Calculated properties

Task: estimate the DFT (r2SCAN) result for a neutral Ge vacancy in La3Ga3Ge (Imm2) (35-atom cell).
Answer: mean outward displacement of first-shell atoms from the defect site -0.017 Å and maximum host-atom displacement 0.136 Å

Task: estimate the hybrid DFT (HSE06) result for a (001) film of SrPd4Bi2 (about 11 Å thick (on the ordered crystal's own axes)).
Answer: density of states within about 0.2 eV of the Fermi energy 0.430 states/eV per atom

Q: What does DFT-PBEsol give for a thin (100)-oriented layer of Ni3Ru4 (approx. thickness: 8 Å, orientation: {221} (parent cubic basis), substitution: Rh for outermost Ru)?
A: The E_vac − E_F is 4.8 eV.

Task: estimate the optB88-vdW result for a substitutional Pb impurity at the Ta site in rhombohedral Mo6Ta (R-3) (1-in-5 replacement) (remark: doubtful: it includes the strain energy of another functional's geometry).
Answer: substitutional energy 3.5 eV

Q: What does DFT-PBEsol give for a neutral W-on-Mo antisite in a sheet of WMo2O8 (33-atom cell) (remark: doubtful)?
A: The E_vac − E_F is 5.7 eV.

Q: What does hybrid DFT (HSE06) give for triclinic Bi2Ag5MgSe8 (P1) (near pair) (remark: doubtful: it includes the strain energy of another functional's geometry)?
A: The E(pair) − E(isolated defects) is -0.069 eV.

Task: estimate the DFT (r2SCAN) result for the (110) surface of MgSc2Ni (P4/mmm) (6.8 Å film).
Answer: E_surf 1.2 J m-2

Q: What does rVV10 give for monoclinic MoTaS2Se2 (P2/m)?
A: The lowest optical phonon frequency at Γ (imaginary shown as negative) is 20.29 cm⁻¹.

Task: estimate the PET-OMAD-S+D3(BJ) (machine-learned potential) result for monoclinic Cd2Ag4SiGeS8 (Pm).
Answer: S-wave velocity of the polycrystalline material 1.747 km/s and Θ_D (elastic) 212.8 K

Task: estimate the DFT (r2SCAN) result for a substitutional S impurity at the Te site in zinc-blende ZnTe (1-in-16 replacement).
Answer: a 6.067 Å, average of the 4 shortest interatomic distances from the doping site 2.397 Å and change in cell volume per atom -2.231 %

Q: What does HISS give for the trigonal BiMnCsCl6(11-20) surface (P312) (film thickness 10.2 Å)?
A: The largest atomic spin magnetic moment is 4.621 μ_B.

When Al4CO4 (Cmc21) is measured, the formation enthalpy is -2303 kJ/mol (powder, 298.15 K, vapour pressure measurements).
Q: What does AM05 give for orthorhombic Al4CO4 (Cmc2_1) (remark: doubtful: it includes the strain energy of another functional's geometry)?
A: The enthalpy of formation is -2.2 eV atom⁻¹.

Task: estimate the HSE12 result for the tetragonal ZnBr2(110) surface (I-42d) (film thickness 6.1 Å).
Answer: ionization potential (IP) 8.1 eV

Task: estimate the hybrid DFT (HSE06) result for the rhombohedral Ga4Mn3(10-11) surface (R-3m) (film thickness 7.1 Å).
Answer: net magnetic moment μ 1.7 μ_B/atom

Task: estimate the r²SCAN+rVV10 result for monoclinic Bi2Sb4S4Te5 (Cm).
Answer: V/N 30 Å^3/atom

Q: What does DFT (r2SCAN) give for a neutral Zr vacancy (3-fold site) in Zr4CuC2N (R-3m) (32-atom cell)?
A: The mean outward displacement of first-shell atoms from the defect site is 0.070 Å and the maximum host-atom displacement is 0.503 Å.

Task: estimate the optPBE-vdW result for the rhombohedral Pt3Ba(11-20) surface (R-3m) (film thickness 6.8 Å) (remark: doubtful: it includes the strain energy of another functional's geometry).
Answer: E_surf 1.3 J m-2

Q: What does hybrid DFT (HSE06) give for the L12-ordered PtFe3(311) surface (film thickness 6.6 Å)?
A: The E_vac − E_F is 4.2 eV.

Q: What does PET-OMat-S (machine-learned potential) give for KMnCl3 (P4/mbm) (remark: not the ground state)?
A: The C44 is 15.69 GPa, the Poisson's ratio (Voigt–Reuss–Hill average) is 0.304, the polycrystalline longitudinal sound velocity is 4.437 km/s, the S-wave velocity of the polycrystalline material is 2.352 km/s and the Θ_D (elastic) is 266.1 K.

Q: What does r²SCAN+rVV10 give for a substitutional Ni impurity at the vanadium site in rhombohedral V2Sr3O8 (R-3m) (1-in-4 replacement) (remark: doubtful: the cell's symmetry or starting geometry may have kept it from a lower structure)?
A: The calculated energy separation between the highest filled and lowest empty states is 0.452 eV.

Q: What does hybrid DFT (HSE06) give for a neutral Sn vacancy in monoclinic SnAu4Mg2 (C2/m) (42-site supercell)?
A: The density of states within about 0.4 eV of the Fermi energy is 0.260 states/eV per atom.

Q: What does DFT (LDA) give for orthorhombic MgCaBa2Ge2 (Pmc2_1) (remark: doubtful: it includes the strain energy of another functional's geometry)?
A: The enthalpy of formation is -0.7 eV atom⁻¹.

Task: estimate the DFT-PBEsol result for orthorhombic CuIr2Sr2Si3 (Amm2).
Answer: V/N 19 Å^3/atom

Task: estimate the PET-OMat-S (machine-learned potential) result for TaCo2Al5 (I4/mmm).
Answer: V/N 14 Å^3/atom